Calculated properties

Formula	Symmetry	Case	Theory	Remark	Result	experimental value
Pb5S3Te2	R-3m	(010) surface, 4.3 Å film	SOGGA	-	VBM depth below vacuum 4.61 eV	-
Ti3AlC2	P63/mmc	-	BEEF-vdW	-	DOS within ~0.4 eV of E_F 0.331 states/eV per atom	-
NiPtSi4	P4/mmm, tetragonal	-	LDA	-	volume 14.3 Å3/atom	-
LaGaAl3	I4mm, tetragonal	neutral vacancy on the aluminum sublattice (4-fold site), 45 atoms per supercell, pure elements as reference	PBEsol	-	defect formation enthalpy ΔH_f 0.77 eV	-
Pt3Se4Te2	-	2D sheet	HISS	doubtful	VBM depth below vacuum 5.56 eV	-
ordered Sb2S1.5Te1.5	P2/m, monoclinic	2D sheet, 1L	r2SCAN+D3(BJ)	-	cleaving energy 0.33 J m⁻²	-
NbIrB3	Cmcm, orthorhombic	-	r2SCAN	-	cell parameter a 3.314 Å; lattice parameter b 18.31 Å; c lattice constant 3.168 Å; D_calc 10.97 g/cc; average nearest-neighbor distance ⟨d_NN⟩ 2.024 Å; separation of the closest pair of atoms 1.812 Å	-
SmCoGe	Pnma, orthorhombic	-	MACE-MPA-0 (machine-learned potential)	-	volume 18.2 Å3/atom	-
Co2Ga2Ge(10-10) surface	P-3m1, trigonal	t_film = 13.7 Å	OFR2	-	DOS within ~0.2 eV of E_F 0.766 states/eV per atom	-
Zr2AlFe7Au2	P21	middle pair	PBEsol	-	DOS within ~0.4 eV of E_F 0.862 states/eV per atom; DOS spin polarization near E_F -29.03 %; M_tot per cell 24.11 Bohr magnetons; maximum local spin moment 2.014 Bohr magnetons; pair interaction energy E_int (negative values indicate attraction) 0.010 eV	-
Sc3P2Bi	P63/mmc, hexagonal	neutral scandium-on-bismuth antisite, 36-atom host supercell	OFR2	-	DOS within ~0.4 eV of E_F 0.455 states/eV per atom	-
Ta2Mo3S5Se5	P1, triclinic	-	MS-PBEl	-	DOS within ~0.4 eV of E_F 0.378 states/eV per atom	-
MnNb2Ge	Ama2, orthorhombic	-	PBEsol	-	average nearest-neighbor distance ⟨d_NN⟩ 2.500 Å; cell parameter a 4.969 Å; lattice parameter b 6.915 Å; c lattice constant 6.875 Å; average distance from Mn to its 14 nearest neighbors 2.848 Å; average distance from Nb to its 14 nearest neighbors 2.853 Å	-
CsCl-type LaAg	Pm-3m, cubic	silver-site indium, 1 in every 16 substituted	optB88-vdW	-	DOS within ~0.4 eV of E_F 1.145 states/eV per atom	-
Cu2CdSnTe4	I-42m, tetragonal	copper-site mercury, 1 in every 8 substituted	r2SCAN	-	cell parameter a 6.315 Å; c lattice constant 12.49 Å; ⟨d⟩ from the doped site to its 4 NNs 2.835 Å; change in average atomic volume 2.913 %	-
Mg2SiO4	Cmc21, orthorhombic	magnesium-site germanium (6-fold site), 1 in every 20 substituted	AM05	doubtful: it includes the strain energy of another functional's geometry	substitution energy E_sub 5.16 eV	-
cubic SrRuO3	Pm-3m	-	r2SCAN-L	-	volume 12.4 Å3/atom	SrRuO3 (Pnma): volume = 12.08 Å³/atom (diffraction)
MgAgZn2(1 0 0) surface	I-4m2, tetragonal	t_film = 4.1 Å	PBEsol	-	surface formation energy 0.93 J m⁻²	-
BaRhPt2Ga4	R-3m, rhombohedral	neutral vacancy on the rhodium sublattice, 32 atoms per supercell, pure elements as reference	r2SCAN+SOC	doubtful: it includes the strain energy of another functional's geometry	defect formation enthalpy ΔH_f 0.63 eV	-
Ta2Co	I4/mcm, tetragonal	cobalt-site palladium, 1 in every 8 substituted	AM05	doubtful: it includes the strain energy of another functional's geometry	substitution energy E_sub 0.49 eV	-
SrNi2Ga2	-	(001)-cut slab, film thickness ~9 Å, plane indexed on the ordered lattice, Au replacing the outermost Ni atoms	SG4	-	DOS within ~0.2 eV of E_F 0.605 states/eV per atom	-
LaNi2O4	I41/a, tetragonal	neutral vacancy on the lanthanum sublattice, 28 atoms per supercell, pure elements as reference	r2SCAN	doubtful	defect formation enthalpy ΔH_f 10.49 eV	-
CoCuAgAl2	Cmcm	-	PBEsol	-	DOS within ~0.4 eV of E_F 0.770 states/eV per atom; DOS spin polarization near E_F -54.14 %; maximum local spin moment 1.639 Bohr magnetons; ΔH_mix relative to CoCu2Al2 (I4/mmm) and CoAg2Al2 (I4/mmm) 26.47 meV per atom	-
BaY2S3	P-3m1, trigonal	-	PBEsol	-	ΔE_f -2.15 eV atom⁻¹	-